PBEsol predicts that ZrVN2 (No. 164) (biaxial ε∥ = -1.5%, (0001) plane) has a volume of 10.1 Å³/atom. LDA gives Ca2MgPdHg (No. 44) a density of states within about 0.2 eV of the Fermi level of 0.575 states/eV per atom. PBE gives ordered Ba0.5Sr0.5TaO3 (No. 38) (+2.4% strain applied along the [100] axis) a calculated band gap of 0.00 eV. MACE-MPA-0+D3(BJ) (machine-learned potential) predicts that MgZn6O7 (No. 12) (-1.2% strain applied along the [010] axis) has an energy relative to the unstrained cell of 0.973 meV/atom and a uniaxial stress, positive in tension of -2.650 GPa. PBEsol gives Ru2CoPdSi8 (No. 160) a volume of 14.4 Å³/atom. WC gives a sheet of BiSb3Se6 (strained +1.5% along both in-plane axes) an electron affinity of 5.36 eV. PET-OMat-S (machine-learned potential) predicts that BiMnO3 (R3) (remark: not the ground state) has a volume of 12.9 Å³/atom. PBE predicts that ordered Hf0.75Zr0.25O2 (No. 1) (biaxial ε∥ = -1.5%, (001) plane) (remark: doubtful) has a mean electron effective mass of 1.65 m_e. r²SCAN gives TaTi3Si4 (No. 47) a formation energy of -0.45 eV/atom. LDA gives ordered SrSn0.5Ge0.5F4 (No. 99) a mean electron effective mass of 0.73 m_e. PBE gives Cu2V2O7 (copper pyrovanadate) (No. 12) a hole mass (harmonic mean over directions) of 3.500 m_e and a largest spin moment on one atom of 0.494 μB. Experimentally, Cu2V2O7 (Fdd2) has an ordered moment of 0.93 μB (for Cu, neutron diffraction). PBEsol gives In3PAs2 (Cmc21) (remark: without LO-TO splitting) a highest zone-center phonon frequency of 315 cm-1. PET-MAD-S 1.6 (machine-learned potential) gives GeSiN2O (No. 8) a volume of 12.7 Å³/atom. MS2 gives ordered CuTe0.5Se0.5 (No. 187) (biaxial ε∥ = -2%, (0001) plane) a density of states within about 0.2 eV of the Fermi level of 0.522 states/eV per atom, an energy relative to the unstrained cell of 5.041 meV/atom and a mean in-plane stress, positive in tension of -1.975 GPa. PET-OMat-S (machine-learned potential) gives ordered Ba0.5Sr0.5Cd2Si2 (No. 8) (biaxial ε∥ = +2%, (001) plane) an energy relative to the unstrained cell of 5.612 meV/atom and a mean in-plane stress, positive in tension of 1.859 GPa. HSE06@PBE gives ordered Si0.5Ge0.5 (No. 24) a calculated smallest direct gap of 1.205 eV. PBEsol predicts that face-centered cubic rhodium has an elastic constant C44 of 203.4 GPa. In the lab, it shows a C44 of 184.1 GPa (single crystal, 300 K). BLYP gives ordered Zr0.5Hf0.5Si (No. 11) (same cell size and shape as ZrTiSi2) a density of states within about 0.2 eV of the Fermi level of 0.229 states/eV per atom. PBEsol+SOC predicts that InAl (Pm-3m) (remark: doubtful) has a mean Fermi velocity of 14.26 10⁵ m/s. PET-OMat-S (machine-learned potential) predicts that Nb4CN3 (No. 221) (same cell size and shape as Hf4CN3) has a longitudinal speed of sound in a polycrystal of 6.927 km/s, a transverse speed of sound in a polycrystal of 3.704 km/s and an elastic Debye temperature of 539.9 K. revPBE gives CaGaGeH (No. 156) (biaxial ε∥ = +1%, (0001) plane) a hole mass (harmonic mean over directions) of 0.306 m_e. LDA predicts that ordered InSe0.5S0.5 (No. 160) (sheared by +3.38% between the [1-100] and [0001] axes) has a lowest optical phonon at the zone centre (negative if imaginary) of 41.38 cm⁻¹. PBE predicts that ordered Hf0.5Ti0.5VO4 (No. 35) (+2.4% strain applied along the [100] axis) has a volume of 11.0 Å³/atom. rigid-ion Morse (force field) gives Mn2SnTiO6 (No. 146) a bulk modulus of 140 GPa. r²SCAN gives NaCl-type tin monosulfide a longitudinal speed of sound in a polycrystal of 4.508 km/s, a transverse speed of sound in a polycrystal of 2.557 km/s and an elastic Debye temperature of 291.5 K. In the lab, SnS (Pnma) shows a longitudinal speed of sound of 3715 m/s (ultrasonic pulse echo) and a transverse speed of sound of 1701 m/s (ultrasonic pulse echo). In the lab, SnS (phase not stated) shows a Debye temperature of 270 K (80 K). PET-OMAD-S (machine-learned potential) predicts that BaMgC2O6 (No. 166) (biaxial ε∥ = +0.75%, (10-10) plane) has an energy relative to the unstrained cell of 0.594 meV/atom and a mean in-plane stress, positive in tension of 1.033 GPa. PBE gives CoRuSi2 (No. 123) a density of states within about 0.2 eV of the Fermi level of 0.451 states/eV per atom and a mean Fermi velocity of 3.924 10⁵ m/s. RPBE+D3 gives AlP (P63mc) (on the lattice of AlAs) a calculated band gap of 2.12 eV. When unstrained AlP (phase not stated) is measured, the band gap is 2.5 eV (rounded value). PET-OMat-S (machine-learned potential) gives TaMo2Cu2Al6 (Cm) (-1.6% biaxial strain in the (001) plane) a volume of 14.8 Å³/atom. PBE gives Ti4AlN3 (P63/mmc) (-1% biaxial strain in the (0001) plane) a calculated band gap of 0.00 eV. When unstrained Ti4AlN3 (P63/mmc) is measured, the band gap is 0 eV (a metal, no gap). PBE predicts that ordered IrGe0.25Si0.75 (No. 6) (same cell size and shape as Pt4GeSi3) has a density of states within about 0.2 eV of the Fermi level of 0.576 states/eV per atom. PBE gives a sheet of Bi2Sb2SeTe5 (remark: doubtful) an ionization energy of 5.26 eV.